[mTASK] TlFeB₂O₆ (space group R-3) (remark: not the ground state): max. atomic spin moment m_s = 4.336 μB
[r²SCAN] Ba₂V₃O₉ (space group P2₁), biaxial ε_∥ = +1%, (001) plane: max. atomic spin moment m_s = 0.769 μB, strain energy = 1.086 meV per atom, average of the two in-plane principal stresses (tension taken as positive) = 1.140 GPa
[PBEsol+U] Cs₂PuBr₃Cl₃ (space group P1): max. atomic spin moment m_s = 4.069 μB
[AM05+U] GdScCu2O2Te2 (space group P4mm): max. atomic spin moment m_s = 6.869 μB
[EV93] Rb2VF4 (space group I4/mmm), +1% biaxial strain in the (001) plane: max. atomic spin moment m_s = 2.695 μB
[WC] K2MnF2Cl4 (space group I4/mmm): max. atomic spin moment m_s = 2.750 μB
[HSE] nickel stannate (space group R-3), uniaxially strained by -2.25% along [11-20]: max. atomic spin moment m_s = 1.752 μB, strain energy = 4.094 meV per atom, uniaxial stress (tension positive) = -5.162 GPa
[r²SCAN] Fe2Ga2S5 (space group P-3m1), -1.2% uniaxial strain along [11-20] (remark: not the ground state): max. atomic spin moment m_s = 3.556 μB
[GGA-PBEsol] wolframite-type NiMoO4 (space group P2/c), +2.4% uniaxial strain along [100], other dimensions held (remark: not the ground state): max. atomic spin moment m_s = 1.496 μB, strain energy = 4.139 meV per atom, uniaxial stress (tension positive) = 5.317 GPa; vs lab value: unstrained NiMoO4 (C2/m): ordered moment = 1.45 μB (for Ni, 1.5 K, neutron powder diffraction)
[DFT-LDA] chromium silicon telluride (space group R-3), uniaxially strained by +1.6% along [1-100]: max. atomic spin moment m_s = 3.526 μB; vs lab value: unstrained CrSiTe3 (layered rhombohedral, R-3): ordered moment = 2.86 μB (single crystal, for Cr, 2 K, dc magnetization)
[PBEsol+U] NiSnF6 (space group R-3), at 2.5 GPa: max. atomic spin moment m_s = 1.793 μB
[GGA-PBEsol] MoAlO4 (space group Cmmm), on the lattice of MoInO4 (remark: doubtful: differences from other cells or methods may come from unequal k-meshes, smearings or other settings): max. atomic spin moment m_s = 0.670 μB
[PBEsol+U] cubic MnZrF6 (space group Fm-3m): max. atomic spin moment m_s = 4.697 μB
[PBEsol+SOC] FrRuF₆ (space group R-3): max. atomic spin moment m_s = 2.055 μB, maximum absolute m_orb over all atomic sites = 0.036 μB
[HSE] WVTe₄ (space group Amm2): max. atomic spin moment m_s = 1.481 μB
[GGA-PBEsol] KCoO₂ (space group P4/nmm), under biaxial strain of +2% in the (001) plane, other dimensions fixed (remark: not the ground state): max. atomic spin moment m_s = 2.663 μB, strain energy = 7.132 meV per atom, average of the two in-plane principal stresses (tension taken as positive) = 3.861 GPa
[TASK] AgCuF₆ (space group R-3), biaxial ε_∥ = +1.2%, (11-20) plane: max. atomic spin moment m_s = 0.917 μB
[SCAN] Cu₂MnSiSe₄ (space group I-42m): max. atomic spin moment m_s = 4.397 μB
[HSE03] SrMoF₆ (space group C2/m), under biaxial strain of +1.5% in the (100) plane, other dimensions fixed: max. atomic spin moment m_s = 1.258 μB
[r²SCAN] gamma-nickel orthosilicate, biaxial ε_∥ = +1.6%, (110) plane: max. atomic spin moment m_s = 1.686 μB, strain energy = 5.692 meV per atom, average of the two in-plane principal stresses (tension taken as positive) = 6.046 GPa; vs lab value: Ni2SiO4 (Pnma): ordered moment = 2.08 μB (for Ni, the larger of two sites' moments, at 2 K, by neutron diffraction, on a powder)
[SCAN] Ba2IrNiO6 (space group Fm-3m): max. atomic spin moment m_s = 1.741 μB
[PBEsol0] RbCrS2 (space group R3m), +2% biaxial strain in the (10-10) plane, other dimensions held: max. atomic spin moment m_s = 3.042 μB, strain energy = 7.657 meV per atom, average of the two in-plane principal stresses (tension taken as positive) = 2.809 GPa
[DFT-LDA] Ba₂LaRuO₆ (space group R-3) (remark: not the ground state): max. atomic spin moment m_s = 1.593 μB; vs lab value: Ba2LaRuO6 (P-1): ordered moment = 1.96 μB (powder, for Ru, neutron diffraction)
[DD-RSH-CAM] Fr₂MnCdBrCl₅ (space group Cm): max. atomic spin moment m_s = 4.719 μB
[TASK] Ba₂CrSbO₆ (space group Fm-3m), biaxial ε_∥ = +0.75%, (111) plane: max. atomic spin moment m_s = 2.860 μB
[GGA-PBEsol] inverse spinel iron(II,III) oxide, P = 20 GPa (remark: doubtful: the run may have ended in a false, metastable or unconverged electronic or spin state): max. atomic spin moment m_s = 3.019 μB; vs lab value: Fe3O4 (Fd-3m) at ambient pressure: ordered moment = 3.82 μB (for Fe, A site, polarized neutron diffraction)
[vdW-DF-cx+U] copper sulfate (space group I-4), in the unit cell of AgSO₄: max. atomic spin moment m_s = 0.696 μB; vs lab value: unstrained CuSO4 (Pnma): ordered moment = 0.83 μB (for Cu, 4.2 K)
[GGA-PBEsol] Mn₂CoAl (space group F-43m), uniaxially strained by -1% along [001] (remark: doubtful): max. atomic spin moment m_s = 2.386 μB, strain energy = 0.702 meV per atom, uniaxial stress (tension positive) = -2.058 GPa
[rVV10] MoGaOI₄ (space group C2): max. atomic spin moment m_s = 0.569 μB
[rVV10] PbFe₂I₆ (space group C2/m), in the unit cell of PbMn₂I₆: max. atomic spin moment m_s = 3.459 μB
[GGA-PBEsol] manganese(II) oxide (space group P6₃mc), in the unit cell of CdO: max. atomic spin moment m_s = 4.295 μB; vs lab value: unstrained MnO (rock-salt, Fm-3m): ordered moment = 4.7 μB (for Mn)
[HSE] V₂SnPtS₈ (space group P3m1): max. atomic spin moment m_s = 1.304 μB